First-principles data

## GeSb2Se2Te2 (Imm2)
DFT (PBEsol) results
lattice constant a: 5.813 Å
lattice constant b: 5.884 Å
lattice constant c: 11.68 Å
density: 6.062 g/cm³
mean distance to the nearest neighbour: 2.720 Å
shortest distance from Sb to its first shell of neighbours: 2.595 Å

## hafnium(IV) selenide (HfSe₂) (P6₃/mmc, #194)
PBE+D3(BJ) results
shear modulus (Hill average): 18.73 GPa
Young's modulus (Hill average): 48.62 GPa
energy relative to the octahedral (1T) structure: 177.3 meV/atom
Poisson's ratio (Hill average): 0.298

## Ruddlesden-Popper dibarium stannate (I4/mmm, #139), +3% biaxial (001) strain at constant perpendicular cell length
DFT (PBEsol) results
energy relative to the unstrained cell: 19.51 meV/atom
mean in-plane stress, positive in tension: 6.082 GPa

## LiPbTiH₆ (F4̄3m, #216)
DFT (PBE) results
formation energy: 0.1 eV per atom

## AgCuAl (P3m1, #156)
EAM (force field) results
volume: 15 Å³ per atom

## Hf₄ZrTa₅Si₆ (P3, #143)
DFT-LDA results
remark: doubtful: it includes the strain energy of another functional's geometry
formation energy: -0.6 eV per atom

## β-indium(II) selenide (P6₃/mmc, #194), -1.5% isotropic strain within the (0001) plane
PET-OMAD-S+D3(BJ) (machine-learned potential) results
volume: 27 Å³ per atom

## orthorhombic TiPd martensite
r2SCAN meta-GGA results
volume: 15 Å³ per atom
experiment: TiPd (Pm-3m): volume = 16.08 Å³/atom (diffraction)

## Ba₂PbHfO₆ (Fm3̄m, #225)
MACE-MPA-0 (machine-learned potential) results
remark: without LO-TO splitting
highest zone-center phonon frequency: 722 cm⁻¹

## KCoO₂ (Cmme, #67), +2% isotropic strain within the (110) plane
DFT (PBEsol) results
remark: doubtful
hole mass (harmonic mean over directions): 1.044 m_e

## Sr₂HfRuO₆ (P4/mmm, #123), -1.6% isotropic strain within the (100) plane
DFT (PBE) results
remark: doubtful
net magnetic moment: 0.2 μB per atom

## GdAu4Ge2 (P42/mmc)
PBE+U results
lattice constant a: 4.459 Å
lattice constant c: 28.06 Å

## Co₂PtPd₂Si₅ (P4mm, #99)
PET-OMat-S (machine-learned potential) results
remark: without LO-TO splitting
highest zone-center phonon frequency: 374 cm⁻¹

## AgAl₃ (Cmmm, #65), uniaxial [010] strain of +1.6%, laterally clamped
DFT (PBEsol) results
calculated band gap: 0.0 eV

## LiNiP₂O₇ (C2, #5), -0.8% isotropic strain within the (100) plane
r2SCAN meta-GGA results
lattice constant a: 6.597 Å
lattice constant b: 7.833 Å
lattice constant c: 4.402 Å
density: 3.642 g/cm³
mean distance to the nearest neighbour: 1.596 Å
shortest distance from Ni to its first shell of neighbours: 1.867 Å

## KBiHf₂O₆ (Amm2, #38)
PET-OMAD-S (machine-learned potential) results
volume: 14 Å³ per atom

## HfOTe (P3m1, #156)
rev-vdW-DF2 results
volume: 20 Å³ per atom

## Sr₂CdMoS₆ (I4/m, #87)
DFT (PBEsol) results
volume: 22 Å³ per atom

## LiHTa₂O₆ (R3, #146)
HSE06 hybrid DFT results
calculated smallest direct gap: 5.196 eV

## InAsSTe2, sheet
DFT (PBE) results
remark: doubtful
work function: 5.7 eV

## WMoTe₄ (P3̄m1, #164)
rev-vdW-DF2 results
volume: 25 Å³ per atom

## Th₂Cu (I4/mcm, #140)
r2SCAN meta-GGA results
volume: 25 Å³ per atom
experiment: volume = 26.00 Å³/atom (diffraction)

## Sc₃Ni₁₃B₂ (P6/mmm, #191)
DFT (PBE) results
volume: 12 Å³ per atom

## zinc germanium dinitride (ZnGeN₂) (R3̄m, #166), +1.5% biaxial (101̄0) strain at constant perpendicular cell length
r2SCAN meta-GGA results
remark: doubtful
mean electron effective mass: 0.34 electron masses